Calculated properties

SrPtCl6 [R-3m] by r2SCAN+D3(BJ) (remark: doubtful) → lattice constant a 9.680 Å
SnZn4Se5 [I4/mmm], at 5 GPa by r2SCAN → lattice constant a 3.811 Å, lattice constant c 26.53 Å, density 6.680 g/cm³, mean distance to the nearest neighbour 2.580 Å, shortest distance from Sn to its first shell of neighbours 2.695 Å, longest distance from Sn to its first shell of neighbours 2.783 Å
FeCl2F6 [R-3], at 4.5 GPa by r2SCAN+D3(BJ) → lattice constant a 6.869 Å, lattice constant c 8.485 Å, density 3.458 g/cm³, mean distance to the nearest neighbour 1.783 Å, shortest distance from Cl to its first shell of neighbours 1.884 Å, longest distance from Cl to its first shell of neighbours 1.884 Å
HfVMo2N4 [P3m1], -1% biaxial strain in the (0001) plane by r2SCAN → lattice constant a 2.857 Å, lattice constant c 11.28 Å, density 9.946 g/cm³, mean distance to the nearest neighbour 2.141 Å, shortest distance from N to its first shell of neighbours 2.073 Å, longest distance from N to its first shell of neighbours 2.255 Å
ZrTaSn2S8 [P2/m], +2.4% biaxial strain in the (100) plane by r2SCAN+D3(BJ) → lattice constant a 8.472 Å, lattice constant b 3.669 Å, lattice constant c 8.939 Å, density 4.595 g/cm³, mean distance to the nearest neighbour 2.521 Å, shortest distance from Ta to its first shell of neighbours 2.435 Å
trigonal SiBi4Se7 [P-3m1], -4.5% biaxial strain in the (0001) plane by r2SCAN+rVV10 → lattice constant a 3.907 Å, lattice constant c 23.77 Å, density 7.485 g/cm³, mean distance to the nearest neighbour 2.803 Å, shortest distance from Si to its first shell of neighbours 2.712 Å, longest distance from Si to its first shell of neighbours 2.712 Å
NaLiPb2S3 [Cm] by PBEsol → lattice constant a 13.73 Å, lattice constant b 4.187 Å, lattice constant c 6.765 Å, density 5.021 g/cm³, mean distance to the nearest neighbour 2.563 Å, β of the conventional cell 113.2 °
trigonal Sc3Cu3SeS5 [P31m] by HSE06 → lattice constant a 6.545 Å, lattice constant c 6.114 Å, density 4.135 g/cm³, mean distance to the nearest neighbour 2.367 Å
orthorhombic YPdGeSi [Cmcm], +0.5% biaxial strain in the (010) plane by r2SCAN → lattice constant a 4.117 Å, lattice constant b 17.22 Å, lattice constant c 4.227 Å, density 6.563 g/cm³, mean distance to the nearest neighbour 2.613 Å, shortest distance from Si to its first shell of neighbours 2.413 Å
rhombohedral SiCl3 [R-3] by HSE06+D3 → lattice constant a 6.405 Å, lattice constant c 21.27 Å, density 1.773 g/cm³, mean distance to the nearest neighbour 2.028 Å, shortest distance from Cl to its first shell of neighbours 2.028 Å, longest distance from Cl to its first shell of neighbours 2.028 Å
C15 ZrMo2 [Fd-3m] by r2SCAN → lattice constant a 7.600 Å, density 8.567 g/cm³, mean distance to the nearest neighbour 2.842 Å [observed: a = 7.589 Å, density = 8605 kg/m³, or 8.605 g/cm³ (C15 Laves, polycrystal, theoretical density from lattice constant, XRD)]
Ge7C [Pm] by r2SCAN → lattice constant a 6.291 Å, lattice constant b 3.804 Å, lattice constant c 6.626 Å, density 5.450 g/cm³, mean distance to the nearest neighbour 2.233 Å, β of the conventional cell 90.25 °
orthorhombic SrHgGeSe4 [Ama2] by r2SCAN → lattice constant a 10.95 Å, lattice constant b 10.86 Å, lattice constant c 6.722 Å, density 5.623 g/cm³, mean distance to the nearest neighbour 2.512 Å, shortest distance from Sr to its first shell of neighbours 3.193 Å [observed: a = 10.838, b = 10.746, c = 6.638 Å (293 K, diffraction, on the paper's own axes), density = 5.814 g/cm³ (orthorhombic, 153 K, calculated from the unit cell)]
orthorhombic perovskite BTO by HSE06 → lattice constant a 3.941 Å, lattice constant b 5.711 Å, lattice constant c 5.753 Å, density 5.982 g/cm³, mean distance to the nearest neighbour 2.047 Å, shortest distance from Ba to its first shell of neighbours 2.757 Å [observed: a = 3.99, b = 5.669, c = 5.682 Å (diffraction, on the paper's own axes); BaTiO3 (P4mm): density = 5800 kg/m³ (literature input to plate model)]
orthorhombic TiMo3Se6Te2 [Imm2], at 8 GPa by r2SCAN+D3(BJ) → lattice constant a 3.306 Å, lattice constant b 24.51 Å, lattice constant c 5.762 Å, density 7.573 g/cm³, mean distance to the nearest neighbour 2.527 Å, shortest distance from Ti to its first shell of neighbours 2.494 Å
orthorhombic Pt2Ni3CuAl6 [Amm2] by r2SCAN → lattice constant a 2.939 Å, lattice constant b 5.954 Å, lattice constant c 17.58 Å, density 8.550 g/cm³, mean distance to the nearest neighbour 2.517 Å
tetragonal Hf2ZrSnO8 [P-42m] by r2SCAN → lattice constant a 5.087 Å, lattice constant c 5.124 Å, density 8.704 g/cm³, mean distance to the nearest neighbour 2.053 Å
orthorhombic PbSiC2 [Pmm2], at 1 GPa by r2SCAN+rVV10 → lattice constant a 2.667 Å, lattice constant b 3.125 Å, lattice constant c 7.374 Å, density 7.007 g/cm³, mean distance to the nearest neighbour 1.887 Å, shortest distance from Pb to its first shell of neighbours 2.520 Å
monoclinic NiIr2Se4 [C2/m], -1.6% uniaxial strain along [001] by r2SCAN → lattice constant a 12.41 Å, lattice constant b 3.755 Å, lattice constant c 6.337 Å, density 9.895 g/cm³, mean distance to the nearest neighbour 2.480 Å, shortest distance from Ir to its first shell of neighbours 2.465 Å
monoclinic Ba2GeSe4 [P2_1/m], +3% biaxial strain in the (100) plane by r2SCAN → lattice constant a 6.907 Å, lattice constant b 7.354 Å, lattice constant c 9.477 Å, density 4.868 g/cm³, mean distance to the nearest neighbour 2.625 Å, shortest distance from Ge to its first shell of neighbours 2.349 Å [observed: Ba2GeSe4 (P21/m): a = 6.996, b = 7.094, c = 9.174 Å (diffraction structure determination, on the paper's own axes)]
trigonal RaCrSeO6 [P312], at 6 GPa by r2SCAN → lattice constant a 4.945 Å, lattice constant c 5.783 Å, density 6.142 g/cm³, mean distance to the nearest neighbour 1.908 Å, mean distance from the Cr site to its 6 nearest neighbours 1.898 Å
rhombohedral Ti3Mo2C2N3 [R3m], at 16 GPa by r2SCAN → lattice constant a 2.972 Å, lattice constant c 37.22 Å, density 7.025 g/cm³, mean distance to the nearest neighbour 2.092 Å
monoclinic BeHgGe2P4 [C2] by HSE06 → lattice constant a 7.672 Å, lattice constant b 10.72 Å, lattice constant c 5.426 Å, density 5.037 g/cm³, mean distance to the nearest neighbour 2.277 Å
trigonal Lu3Cu3SeS5 [P31m] by HSE06 → lattice constant a 6.767 Å, lattice constant c 6.172 Å, density 6.478 g/cm³, mean distance to the nearest neighbour 2.411 Å, shortest distance from S to its first shell of neighbours 2.301 Å, longest distance from S to its first shell of neighbours 2.365 Å
Ti3S4Te2 [P-3m1], -0.75% biaxial strain in the (0001) plane by r2SCAN+D3(BJ) → lattice constant a 3.484 Å, lattice constant c 18.33 Å, density 4.543 g/cm³, mean distance to the nearest neighbour 2.487 Å, shortest distance from Ti to its first shell of neighbours 2.380 Å, longest distance from Ti to its first shell of neighbours 2.440 Å
rhombohedral MgNi4Ga3 [R-3m] by r2SCAN → lattice constant a 4.105 Å, lattice constant c 20.13 Å, density 7.940 g/cm³, mean distance to the nearest neighbour 2.450 Å
BaRhSO6 [P312] by r2SCAN → lattice constant a 4.936 Å, lattice constant c 5.703 Å, density 5.082 g/cm³, mean distance to the nearest neighbour 1.820 Å, shortest distance from Ba to its first shell of neighbours 2.656 Å, longest distance from Ba to its first shell of neighbours 2.656 Å
cubic Cs2KVCl6 [Fm-3m] by r2SCAN → lattice constant a 10.71 Å, density 3.072 g/cm³, mean distance to the nearest neighbour 2.727 Å
orthorhombic Ca3SnF2 [Cmcm], at 0.5 GPa by HSE06 → lattice constant a 8.994 Å, lattice constant b 11.61 Å, lattice constant c 5.268 Å, density 3.344 g/cm³, mean distance to the nearest neighbour 2.460 Å, shortest distance from Sn to its first shell of neighbours 3.330 Å
monoclinic La2Mn2Al2C [C2/m], spins ferromagnetic by PBEsol → lattice constant a 11.25 Å, lattice constant b 4.154 Å, lattice constant c 7.469 Å, density 5.706 g/cm³, mean distance to the nearest neighbour 2.268 Å, β of the conventional cell 130.9 °
monoclinic C8H6N2S6 [P2_1/c], at 0.5 GPa by HSE06+D3 → lattice constant a 4.117 Å, lattice constant b 9.901 Å, lattice constant c 14.66 Å, density 1.800 g/cm³, mean distance to the nearest neighbour 1.347 Å, shortest distance from C to its first shell of neighbours 1.086 Å [observed: C8H6N2S6 (P21/c): a = 4.046, b = 9.986, c = 14.858 Å (single crystal, 150 K, single-crystal X-ray diffraction, on the paper's own axes)]
monoclinic TiNb4N5 [C2/m] by r2SCAN → lattice constant a 10.35 Å, lattice constant b 3.043 Å, lattice constant c 7.667 Å, density 7.719 g/cm³, mean distance to the nearest neighbour 2.152 Å, β of the conventional cell 119.3 °